Calculated properties

Experimentally, unstrained BaTiO3 (P4mm) has a thermal conductivity of 3 W/(m K) (ceramic) and a thermal conductivity of 2.6 W/(m K) (single crystal, along c, 295 K, frequency-domain thermoreflectance). DFT-PBEsol predicts that rhombohedral barium titanium oxide (+1% [112̄0] uniaxial strain) (remark: doubtful: two programs disagree under PBEsol) has a lattice thermal conductivity at 300 K, averaged over x, y and z of 5.277 W m⁻¹ K⁻¹, a c-axis lattice thermal conductivity at 300 K of 5.097 W m⁻¹ K⁻¹ and a directionally averaged lattice thermal conductivity at 300 K without isotope scattering of 5.295 W m⁻¹ K⁻¹.
DFT (r2SCAN) predicts that Mg3BeN2O [P4/mmm] (remark: without LO-TO splitting) has a highest optical phonon frequency at Γ of 1316 1/cm.
hybrid DFT (HSE06) predicts that Ag₂BeGeS₄ [I4̄] (remark: doubtful: it includes the strain energy of another functional's geometry) has an enthalpy of formation of -0.54 eV atom⁻¹.
vdW-DF gives the Au-Cu-In compound AuCu₂In [P4/mmm] (at the lattice parameters of AuAg₂In) a calculated band-gap energy of 0.00 eV.